Simulation summary

Calculations on the (11-20) surface plane of Sc<sub>2</sub>InSe in P6<sub>3</sub>/mmc, No. 194 (5.4 Å slab) with DFT-HSE06 yield a calculated energy gap of 0.00 eV. Calculations on the (10-10) surface plane of Rb<sub>2</sub>NaIrBr<sub>6</sub> in P-3m1, No. 164 (19.1 Å slab) with DFT-r2SCAN yield a calculated energy gap of 2.10 eV. With SG4, we obtain for AlO in I4/mmm a calculated energy gap of 2.57 eV. Calculations on the (110) surface plane of K<sub>3</sub>CrH<sub>6</sub> in Fm-3m, No. 225 (5.9 Å slab) with DFT-HSE06 yield a calculated energy gap of 3.61 eV. With HISS, we obtain for the (11-20) surface plane of PdAu<sub>3</sub>In<sub>3</sub>Sn<sub>3</sub> in P3m1, No. 156 (8.9 Å slab) a calculated energy gap of 0.00 eV. Calculations on the (010) surface of CdHgZn3Te5 in Cm (8.8 Å film) with HSE12s yield a calculated energy gap of 2.24 eV. Calculations on the (11-20) surface plane of NiAu<sub>2</sub>Sb<sub>6</sub> in P-31m, No. 162 (6.8 Å slab) with DFT-PBEsol (remark: doubtful: this method may have relaxed the cell to another structure than the given one) yield a calculated energy gap of 0.00 eV. With BLYP, we obtain for the (100) surface plane of SrMg<sub>2</sub>Ag<sub>4</sub> in I4/mmm, No. 139 (10.7 Å slab) a calculated energy gap of 0.00 eV. Calculations on a sheet of FeCoPI in Pmm2 (2 layers) with DFT-PBEsol yield a calculated energy gap of 0.00 eV. Calculations on HfMo<sub>2</sub>S<sub>6</sub> in P-31m, No. 162 with MN12-SX yield a calculated energy gap of 0.00 eV. Calculations on Ag4Cu in P4/nmm with HSE12 yield a calculated energy gap of 0.00 eV. With DFT-HSE06, we obtain for MoP in I4<sub>1</sub>md, No. 109 a calculated energy gap of 0.00 eV. When MoP (P-6m2) is measured, the band gap is 0 eV (a metal, no gap). With DFT-PBEsol, we obtain for the (110) surface of Sc2RuCo in Fm-3m (6.6 Å film) a calculated energy gap of 0.00 eV. Calculations on the (110) surface plane of LaUAs<sub>2</sub> in P4/mmm, No. 123 (5.9 Å slab) with PBEsol+D3(BJ) yield a calculated energy gap of 0.00 eV. With DFT-PBEsol, we obtain for the (010) surface plane of CrIrCo<sub>2</sub> in Cmcm, No. 63 (8.8 Å slab) (remark: doubtful) a calculated energy gap of 0.00 eV. With vdW-DF2, we obtain for Ca8Y in I4/mmm a calculated energy gap of 0.00 eV.